tetragonal BaMoO4: theory against experiment

Bulk modulus: calculated: r2SCANh 64.4 GPa; PET-OMAD, Reuss's bound at 300 K, on a structure that the potential relaxed and DFT didn't 57.9 GPa; BEEF-vdW, under hydrostatic pressure 50.7 GPa; DFT-PBE 55 GPa; rVV10 65.8 GPa; DFT-PBEsol 63.42 GPa; rev-vdW-DF2 62.3 GPa; optB86b-vdW 63.5 GPa; revPBE, under hydrostatic pressure 47.6 GPa; optB88-vdW, under hydrostatic pressure 63.6 GPa; HSE06+D3 65.8 GPa; DFT-r2SCAN 63 GPa; PBE0 59.9 GPa; DFT (LDA) 72.3 GPa | experiment: 56 GPa (scheelite, high-pressure synchrotron powder X-ray diffraction)
Band gap: calculated: vdW-DF-cx 4.03 eV; r2SCANh, on the r2SCAN structure 5.35 eV; DFT-PBE 4.02 eV; DFT-r2SCAN 4.50 eV; DFT-HSE06 5.59 eV; PBE0 6.50 eV; GW (G0W0 from r2SCAN) 6.61 eV; DFT (LDA) 4.08 eV; r2SCAN's gap plus its shift to 300 K, by r2SCAN's harmonic phonons, and in part a learned potential's expansion of a structure that it relaxed and DFT didn't, on the r2SCAN structure 3.54 eV; HSE06+D3 5.74 eV; WC 3.93 eV; GW (G0W0 from HSE06) 6.95 eV; mBJ 4.68 eV; PBE+D3 4.03 eV | experiment: 4.5 eV (optical gap, scheelite, powder, ball-milled 5 h at 500 rpm, crystallite size 24 nm, UV-Vis absorption); 4.47 eV (optical gap, scheelite, powder, ball-milled 30 min at 850 rpm, crystallite size 27 nm, UV-Vis absorption); 4.43 eV (optical gap, at an unstated temperature, by optical absorption, on a single crystal); 4.3 eV (optical gap, scheelite, powder, solid-state synthesis at 900 C, crystallite size 154 nm, UV-Vis absorption)
Density: calculated: B3LYP 4.72 g/cm³; PBE0 4.89 g/cm³; DFT-HSE06 4.88 g/cm³; DFT-PBEsol 5.036 g/cm³; r2SCAN+rVV10 5 g/cm³; DFT-PBE 4.77 g/cm³; r2SCANh 4.93 g/cm³; derived from the RPA on the volume (on r2SCAN's orbitals) 4.93 g/cm³; DFT-r2SCAN 4.91 g/cm³; r2SCAN+U 4.91 g/cm³; r2SCAN+U+rVV10 5 g/cm³; vdW-DF-cx 4.99 g/cm³; HSEsol 5.07 g/cm³ | experiment: 4.975 g/cm³ (scheelite)
Highest zone-center phonon (calculated without LO-TO splitting): calculated: RPBE 864 cm⁻¹; AM05 891 cm⁻¹; DFT-PBE 876 cm⁻¹; revTPSS 881 cm⁻¹; DFT-PBEsol 886.3 cm⁻¹; BEEF-vdW 865 cm⁻¹; PBE0 938 cm⁻¹; DFT (LDA) 905 cm⁻¹; B3LYP 912 cm⁻¹; rVV10 860 cm⁻¹; DFT-r2SCAN 907 cm⁻¹; PET-MAD, harmonic, on a structure that the potential relaxed and DFT didn't 875 cm⁻¹; HSEsol 948 cm⁻¹; revPBE+D3 880 cm⁻¹ | experiment: 892 cm⁻¹ (spontaneous Raman)
Static dielectric constant: calculated: RPBE 12.6; r2SCAN+D4 9.32; DFT-PBE 9.991; revPBE 12.1; B3LYP 9.7; revPBE+D3 10.3; DFT (LDA) 9.66; r2SCANh 9.2; DFT-HSE06 9.88; DFT-PBEsol 10.1; PBE+D3 10.1; HSE06+D3 9.3; PBE0 9.76; DFT-r2SCAN 9.426 | experiment: 9.84 (microwave dielectric measurement)
Lattice constant a: calculated: HSEsol 5.559 Å; r2SCAN+D4 5.599 Å; DFT-PBE 5.66 Å; RPBE 5.742 Å; r2SCAN+rVV10 5.586 Å; DFT (LDA) 5.515 Å; r2SCANh 5.608 Å; vdW-DF3-opt2 5.593 Å; DFT-r2SCAN 5.616 Å; LAK 5.646 Å; B3LYP 5.682 Å; DFT-HSE06 5.622 Å; DFT-PBEsol 5.576 Å; SCAN 5.608 Å | experiment: 5.572 Å (tetragonal, ball-milled 5 h at 500 rpm, 24 nm crystallites, powder XRD); 5.56 Å (powder XRD)
Lattice constant c: calculated: DFT-PBEsol 12.61 Å; PBE0 12.79 Å; revPBE 13.16 Å; HSEsol 12.59 Å; revPBE+D3 12.84 Å; r2SCANh 12.73 Å; optB86b-vdW 12.74 Å; DFT-PBE 12.94 Å; PBE+D3 12.78 Å; vdW-DF2 13.06 Å; DFT (LDA) 12.36 Å; BEEF-vdW 13.09 Å; DFT-HSE06 12.78 Å; PBE+U 12.91 Å | experiment: 12.822 Å (scheelite, tetragonal, 300 K, powder XRD); 12.76 Å (scheelite)